Computed values

Within r2SCAN, from the optical spectrum, La4O3N (Pm-3m, no. 221) is found to have a conduction-electron plasma energy of 5.57 eV.
Within r2SCAN, from the optical spectrum, ScTiN2 (Fd-3m, no. 227) is found to have a conduction-electron plasma energy of 5.04 eV.
Hf7C5Cl4 (P-3m1, no. 164) was studied in r2SCAN, from the optical spectrum, where its conduction-electron plasma energy equals 3.33 eV.
MgHfZrN3 (C2/m, no. 12) was studied in r2SCAN, from the optical spectrum, where its conduction-electron plasma energy equals 4.96 eV.
Within PBEsol, from the optical spectrum, Ti8O5N3F8 (P4/mmm, no. 123) (wavelength: 555, thickness: 200) is found to have a conduction-electron plasma energy of 3.68 eV.
LiCd2 (Immm, no. 71) was studied in r2SCAN, from the optical spectrum, where its conduction-electron plasma energy equals 7.60 eV.
Within r2SCAN, from the optical spectrum, Ba4SrO4 (R-3m, no. 166) is found to have a conduction-electron plasma energy of 2.10 eV.
GaV2O4 (I41/amd, no. 141) was studied in r2SCAN, from the optical spectrum, where its conduction-electron plasma energy equals 1.73 eV.
PtAu2Al6 (I4/mmm, no. 139) was studied in r2SCAN, from the optical spectrum, where its conduction-electron plasma energy equals 7.68 eV.
Within r2SCAN, from the optical spectrum, HfN (P63/mmc, no. 194) is found to have a conduction-electron plasma energy of 2.55 eV. Experimentally, HfN (Fm-3m) has a plasma energy of 8.01 eV (film, 295 K, Drude-Lorentz fit to published optical spectra).
Cu7Ag (Fm-3m, no. 225) was studied in r2SCAN, from the optical spectrum, where its conduction-electron plasma energy equals 8.69 eV.
Within r2SCAN, from the optical spectrum, Cs7B12H12 (Pm-3) (wavelength: 555, thickness: 200) is found to have a conduction-electron plasma energy of 1.35 eV.